First-principles data

Formula, Space group, System, Method, Remark, Result, experiment
Cu2TeBr6, R-3, +2.4% uniaxial strain along [1-100], rVV10, -, average volume per atom 28.8 Å³/atom, -
Cr3Si-type V3Ge, -, +1.2% shear strain between [001] and [110], DFT-r2SCAN, -, electronic density of states near the Fermi level (within about 0.2 eV) 1.408 states/eV per atom; strain energy 0.217 meV/atom; shearing stress 0.528 GPa, -
rhombohedral BaSnTe2, R-3m, on the lattice of SrSnTe2, GW (G0W0 from r2SCAN), -, calculated energy band gap 1.63 eV, -
orthorhombic BeZnCd2SeTe3, Amm2, -, DFT-HSE06, -, mean nearest-neighbour (NN) distance of zinc for a coordination number of 4 2.597 Å, -
tetragonal PtPd2Si2, P4/mbm, -, r2SCAN+rVV10, doubtful: it includes the strain energy of another functional's geometry, E_f -0.52 eV/atom, -
L12 TiNi3, -, -, PBEsol+DMFT, -, largest lasting magnetic moment of any d shell in the paramagnetic regime 0.096 μB; maximum short-time (τ = 0) d-shell moment 1.611 μB; m*/m_band 1.191, -
CuAu-type InCuS2, -, -, DFT-r2SCAN, -, E_f -0.66 eV/atom, InCuS2 (I-42d): formation enthalpy = -221.7 kJ/mol
rhombohedral ordered In0.125Ga0.5Al0.375Sb, R3m, -, DFT-PBEsol, doubtful: the gap is so narrow that the bands may be crossed or inverted, calculated energy band gap 0.04 eV, -